compound & symmetry & case & measured & method & remark & result \\
\hline
tetragonal Sc-Zr-Co compound Sc2ZrCo3 & P4/mmm, no. 123 & - & - & N12 & - & highest spin magnetic moment among all atomic sites 0.431 μB \\
orthorhombic WMoNb2V4S16 & Amm2, no. 38 & - & - & HSE06 & - & highest spin magnetic moment among all atomic sites 1.172 μB \\
murdochite-type MnMg6O8 & - & +0.5% uniaxial deformation along [001] & - & LDA & - & highest spin magnetic moment among all atomic sites 2.655 μB \\
CsUTiTe5 & Pmma & +2.4% biaxial strain in the (001) plane & - & HSEsol & - & highest spin magnetic moment among all atomic sites 2.176 μB \\
triclinic C16Co2F24Se8 & P-1, no. 2 & - & - & r²SCAN & - & highest spin magnetic moment among all atomic sites 1.039 μB \\
La4TiPS2 & P2/m & - & - & r²SCAN & doubtful & highest spin magnetic moment among all atomic sites 2.151 μB \\
trigonal indium manganese gallium chloride InMnGaCl6 & P312, no. 149 & ferromagnetic & - & AM05 & - & highest spin magnetic moment among all atomic sites 4.372 μB \\
CaMnSb2 & P4/nmm & +3% biaxial strain in the (001) plane, other dimensions held & - & AM05 & - & highest spin magnetic moment among all atomic sites 4.031 μB \\
YCr2AlO6 & R3 & R3 order with 100% unlike pairs & - & HSE06 & - & highest spin magnetic moment among all atomic sites 2.615 μB \\
rhombohedral barium cobalt fluoride BaCoF6 & R-3m, no. 166 & - & - & LDA+U & - & highest spin magnetic moment among all atomic sites 3.499 μB \\
tetragonal strontium manganese antimonide SrMnSb2 & P4/nmm, no. 129 & biaxially strained by +1.5% in the (001) plane, cell otherwise fixed & unstrained SrMnSb2 (orthorhombic Pnma): ordered moment = 4 μB (single crystal, for Mn, 80 K, single-crystal neutron diffraction) & PBEsol & - & highest spin magnetic moment among all atomic sites 3.595 μB; ΔE vs. the undeformed cell 4.352 meV per atom; mean in-plane stress σ∥ (positive = tensile) 1.749 GPa \\
LiFeI4 & P2/m & spins alternating (100) planes & - & r2SCAN+rVV10 & doubtful: a label or description may not fit the structure that was computed & highest spin magnetic moment among all atomic sites 3.782 μB; relative energy vs. the run started from ferromagnetic order -18.82 meV per Fe atom \\
trigonal cesium scandium manganese chloride CsScMnCl6 & P312, no. 149 & lattice parameters set to CsScMnBr6 values & - & r²SCAN & - & highest spin magnetic moment among all atomic sites 4.563 μB \\
monoclinic CrAgP2S6 & P2/c, no. 13 & - & - & rev-vdW-DF2 & not the ground state & highest spin magnetic moment among all atomic sites 2.804 μB \\
rhombohedral FeCrBaP2O8 & R3, no. 146 & - & - & r²SCAN & - & highest spin magnetic moment among all atomic sites 3.350 μB \\
monoclinic magnesium vanadium oxide MgV5O12 & C2, no. 5 & - & - & HSE06 & - & highest spin magnetic moment among all atomic sites 2.167 μB \\